Calculated properties

| Compound | Space group | Functional | Cell volume per atom [Å³/atom] | experimental value |
|---|---|---|---|---|
| trigonal ZnPdTeO6 | #163 | r²SCAN+rVV10 | 11 | - |
| tetragonal NaYZn2F8 | #97 | DFT-r2SCAN | 12 | - |
| orthorhombic VAu2 | #71 | DFT-r2SCAN | 17 | VAu2 (Cmcm): volume = 15.93 Å³/atom (diffraction) |
| tetragonal Cs2AgMnCl6 | #139 | DFT-HSE06 | 29 | - |
| tetragonal LiZrGe | #129 | DFT-r2SCAN | 18 | - |
| Bi2CuO4 | P4/ncc | r²SCAN+U | 15 | volume = 14.90 Å³/atom (diffraction) |
| monoclinic Th3Sn2N2 | #12 | r²SCAN+rVV10 | 25 | - |
| cubic Ta2MoIr | #225 | DFT-r2SCAN | 16 | - |